DFT results

Compound; Space group; Method; Volume [Å³/atom]; lab value
Ba5PdCdPb; Fmmm; DFT (r2SCAN); 41.2; -
Cu3TeS3Cl; R3m; DFT-PBE; 20.6; volume 20.25 Å³/atom (diffraction)
CoMn2Fe3O8; R-3m; r2SCAN+U; 11.0; -
RbBiS2; R-3m; DFT (r2SCAN); 28.9; -
ordered Cs1.5Rb0.5O; R3m; r2SCAN+rVV10; 31.1; -
LiLuS2; R-3m; DFT (r2SCAN); 19.4; -
Ra2YInO5; P4/nmm; DFT (r2SCAN); 17.9; -
Li4NbS2Cl3; R3m; HSE06+D3; 14.8; -